Calculations on intermetallic Mn2FeZn (space group P4/mmm) with PET-OMat-S (machine-learned potential) (remark: doubtful: it relaxed to a cell whose proportions differ from the given one's by over 8%; without LO-TO splitting) yield a maximum zone-center phonon frequency (no LO-TO splitting) of 259 cm-1.
With r2SCAN, we obtain for CaYGe2 (calcium yttrium germanide) (space group Amm2) a formation energy per atom of -0.83 eV atom⁻¹.
With PBEsol, we obtain for MgCdO2 (magnesium cadmium oxide) (space group R-3m) a lowest ω_opt(Γ) (< 0 if imaginary) of 154.3 cm-1, a mean high-frequency relative permittivity of 4.751, an average κL at 300 K of 7.657 W/(m·K), a phonon thermal conductivity perpendicular to the c-axis at 300 K of 8.067 W/(m·K), a lattice thermal conductivity κL along c at 300 K of 6.838 W/(m·K) and an average lattice thermal conductivity of the isotopically pure crystal at 300 K of 7.848 W/(m·K).
With r2SCAN, we obtain for Sr2CaSe3 (strontium calcium selenide) (space group P-3m1) an average electron effective mass of 0.39 m_0.
With PBEsol, we obtain for Zn3InO4 (space group I-42m) an electron-phonon resistivity at 300 K of 34.2 micro-ohm cm.
Calculations on intermetallic Sc2RhPt (space group P4/mmm) with r²SCAN+rVV10 yield a mean atomic volume of 17.0 Å³/atom.
Calculations on CaPd3Ge (space group P4mm) with WC yield a density of states within about 0.2 eV of the Fermi energy of 0.263 states/eV per atom.
With PET-OMat-S (machine-learned potential), we obtain for ZrRuTe (space group F-43m) an incompressibility of 119 GPa.
With BEEF-vdW, we obtain for HfSnS4 (hafnium tin sulfide) (space group C2/m) a mean atomic volume of 25.1 Å³/atom.
With rSCAN, we obtain for ZrAgGa2 (space group P4/mmm) a density of states within about 0.2 eV of the Fermi energy of 0.333 states/eV per atom and a mean magnitude of the group velocity on the Fermi surface of 6.714 10⁵ m/s.
Calculations on TeSe2 (space group R-3m) (+3% biaxial strain in the (0001) plane) with rev-vdW-DF2 yield a mean atomic volume of 29.0 Å³/atom.
Calculations on ReB3 (rhenium boride) (space group R-3m) with r²SCAN+SOC yield a mean atomic volume of 9.1 Å³/atom.
With HSE06, we obtain for intermetallic Ta4W (space group R-3m) a density of states within about 0.2 eV of the Fermi energy of 0.856 states/eV per atom.
With r2SCAN, we obtain for BaSrSn2S4 (barium strontium tin sulfide) (space group P2/m) (on the lattice of BaSrSn2Se4) a mean NN distance of 3.102 Å and an average S-site bond length (6 nearest neighbors) of 3.139 Å.
With MS-B86bl, we obtain for intermetallic Ag4CuAu3Bi4 (space group I-42m) a density of states within about 0.4 eV of the Fermi energy of 0.311 states/eV per atom.
Calculations on CdO (space group I4/m) (+2.4% uniaxial strain along [100]) with PET-OMAD-S (machine-learned potential) yield a lowest ω_opt(Γ) (< 0 if imaginary) of 38.99 cm-1.
With vdW-DF, we obtain for Ta3GaC (space group Cmcm) a density of states within about 0.2 eV of the Fermi energy of 0.382 states/eV per atom.
With r²SCAN+rVV10, we obtain for 2H-MoTe2 (+1% uniaxial strain along [11-20]) an average Poisson strain of -0.229 %.
With r²SCANh, we obtain for InGaAl2N4 (indium gallium aluminum nitride) (space group Amm2) (-0.5% biaxial strain in the (001) plane) a calculated VBM–CBM gap of 2.83 eV.
When unstrained BaFeO3 (cubic perovskite, Pm-3m) is measured, the saturation moment per atom is 0.7 μB (powder, in a saturating field, magnetisation). With r2SCAN, we obtain for cubic BaFeO3 (+2.4% biaxial strain in the (111) plane, other dimensions held) a net magnetization of 0.80 μ_B/atom.
Calculations on intermetallic CoPt2Pd (space group P4/mmm) with r2SCAN (remark: without LO-TO splitting) yield a maximum zone-center phonon frequency (no LO-TO splitting) of 254 cm-1.
Calculations on intermetallic Ca2La4CoNi3 (space group Cm) (+2% biaxial strain in the (001) plane) with PET-OMat-S (machine-learned potential) (remark: without LO-TO splitting) yield a maximum zone-center phonon frequency (no LO-TO splitting) of 153 cm-1.
Calculations on BaAu2Si2 (barium gold silicide) (space group Fmmm) with PBEsol yield a density of states within about 0.4 eV of the Fermi energy of 0.379 states/eV per atom and a highest zone-center phonon frequency of the computed cell of 311.6 cm-1.
With PET-MAD-S 1.6 (machine-learned potential), we obtain for Mg2HfO4 (magnesium hafnium oxide) (space group Fd-3m) (at 12 GPa) a mean atomic volume of 10.6 Å³/atom.
Calculations on CsC (space group P-62m) with PET-MAD-S 1.6 (machine-learned potential) yield a mean atomic volume of 32.0 Å³/atom.
With r2SCAN, we obtain for Ba2AgSb (barium silver antimonide) (space group R3m) a density of 4.708 g cm⁻³, a mean NN distance of 3.466 Å, an a of 4.997 Å, a unit-cell parameter c of 24.68 Å and an average Sb-site bond length (6 nearest neighbors) of 3.422 Å.
Calculations on MoTaSe4 (molybdenum tantalum selenide) (space group P-6m2) with HSE06+D3(BJ) yield a mean atomic volume of 19.7 Å³/atom.
With r2SCAN, we obtain for BaCaCu2AsP (space group C2/m) an average Cu-site bond length (3 nearest neighbors) of 2.409 Å.
Calculations on intermetallic Mo6RhCu (space group Pm-3) with PBEsol yield a Poisson's ratio (Hill) of 0.344, a longitudinal sound speed in the polycrystalline material of 6.129 km/s, a polycrystalline transverse sound velocity of 2.989 km/s and a Debye temperature ΘD from the average sound velocity of 408.6 K.
Calculations on AsSeCl (space group P3m1) with GLLB-SC yield a calculated VBM–CBM gap of 2.01 eV.
With HSE06, we obtain for intermetallic In4Sn3Pb (space group C222) a formation energy per atom of 0.06 eV atom⁻¹.
Calculations on Cd3Al3SbAs2Se3 (space group Cm) with r2SCAN yield a mean high-frequency relative permittivity of 7.734 and a polarization-averaged long-wavelength refractive index of 2.781.